DFT results

ferroelectric LiTaO3 [R3c] (+1.2% biaxial strain in the (0001) plane) was studied in DFT (PBE), where its static permittivity equals 48.3. In the lab, unstrained LiTaO3 (LiNbO3 type, R3c) shows a static permittivity of 47 (single crystal, at 1 kHz).
SiGe3 [P-4m2] (+1.2% biaxial strain in the (001) plane) was studied in GFN1-xTB (tight binding), where its lowest optical phonon at the zone centre (negative if imaginary) equals 70.82 cm⁻¹.
Ru₃O₈ [Cmmm, No. 65] was studied in MACE-MPA-0 (machine-learned potential), where its bulk modulus equals 230 GPa.
InAl₃O₆ [R3, No. 146] ((112̄0) in-plane biaxial strain of +3%) was studied in HSE06@PBE, where its calculated band gap equals 5.09 eV.
Within DFT (PBEsol), TlGeBrI2 [Cm] is found to have a volume of 38.9 Å³/atom.
B1 scandium(III) nitride was studied in PET-MAD-S 1.6 (machine-learned potential) (remark: without LO-TO splitting), where its top optical phonon equals 365 cm-1. When ScN (Fm-3m) is measured, the highest zone-centre phonon is 340.7 cm⁻¹ (film, spectroscopic ellipsometry).
rutile vanadium(IV) oxide [P4₂/mnm, No. 136] ((110) in-plane biaxial strain of +2.4%) was studied in DFT (PBEsol), where its net moment equals 0.33 μB/atom.
B2 ruthenium monoaluminide [Pm3̄m, No. 221] was studied in DFT-LDA, where its bulk modulus equals 233 GPa. Experimentally, it has a bulk modulus of 208 GPa.
CeSi (cerium monosilicide) [Pnma, No. 62] (-1% [010] uniaxial strain) was studied in DFT (PBE), where its lattice constant a equals 8.219 Å, its lattice constant b equals 3.850 Å, its lattice constant c equals 5.856 Å, its density equals 6.030 g/cm³, its mean distance to the nearest neighbour equals 2.746 Å and its shortest distance from Ce to its first shell of neighbours equals 3.030 Å. In experiments on CeSi (Pnma), a = 8.301, b = 3.966, c = 5.965 Å (295 K, neutron powder diffraction, on the paper's own axes). In experiments on unstrained CeSi (Pnma), the density is 5.67 g/cm³ (X-ray density).
BaTiO₃ (barium titanium oxide) [Amm2, No. 38] (+3% [010] uniaxial strain) was studied in rigid-ion Morse (force field) (remark: doubtful), where its energy relative to the unstrained cell equals 7.771 meV/atom and its uniaxial stress, positive in tension equals 6.315 GPa.
A sheet of ScSb3Se2Te4 was studied in HSE06 hybrid DFT (remark: doubtful), where its ionization energy equals 5.16 eV.
Within optB88-vdW, a sheet of CdSe (cadmium(II) selenide) is found to have a calculated band gap of 1.32 eV.
CsRbClI [P4mm] (-3.6% biaxial strain in the (001) plane) was studied in MACE-MPA-0 (machine-learned potential), where its volume equals 48.9 Å³/atom.
Within GFN1-xTB (tight binding), TaNbMo₂S₈ [Imm2, No. 44] ((010) in-plane biaxial strain of +2%) is found to have a density of states within about 0.4 eV of the Fermi level of 0.435 states/eV per atom, an energy relative to the unstrained cell of 7.689 meV/atom and a mean in-plane stress, positive in tension of 3.379 GPa.
VMoS₂Se₂ [P6̄m2, No. 187] was studied in PBE+D3(BJ), where its volume equals 18.2 Å³/atom.
Within DFT (PBE), Li₃FeN₂ (lithium nitridoferrate(III)) [Ibam, No. 72] ([001]–[100] shear strain: +5.4%) is found to have a density of states within about 0.4 eV of the Fermi level of 0.355 states/eV per atom, a spin polarisation near the Fermi level of -39.68 %, a largest spin moment on one atom of 0.802 μB, an energy relative to the unstrained cell of 4.310 meV/atom and a shear stress of 2.890 GPa.
Ta₃Nb₂C₅ [R3̄m, No. 166] (+1% [112̄0] uniaxial strain) was studied in RPBE, where its density of states within about 0.2 eV of the Fermi level equals 0.330 states/eV per atom.
Within SevenNet-0 (machine-learned potential), RuPdGe [P4/nmm, No. 129] is found to have a volume of 15.3 Å³/atom.
Within DFT (PBEsol), TaNbO₄ [Cmmm, No. 65] is found to have an energy of formation of -2.65 eV/atom.
Sn₂PtS₄Se₂ [P3m1, No. 156] was studied in HSE06 hybrid DFT, where its calculated band gap equals 0.71 eV.
Within PET-OMat-S (machine-learned potential), MnSn₃Te₄ [Pm3̄m, No. 221] is found to have an energy of formation of -0.19 eV/atom.
Within LDA+SOC, Pt₂NiSi₆ [Immm, No. 71] is found to have a density of states within about 0.2 eV of the Fermi level of 0.270 states/eV per atom.
Within EAM (force field), L11 CoPt [R3̄m, No. 166] (at 12 gigapascals) is found to have a volume of 12.3 Å³/atom. Experiment gives CoPt (P4/mmm) at ambient pressure a volume of 13.34 Å³/atom (diffraction).
Within DFT (PBEsol), Sr₂GeTe₃ [P3̄m1, No. 164] is found to have an energy of formation of -1.13 eV/atom.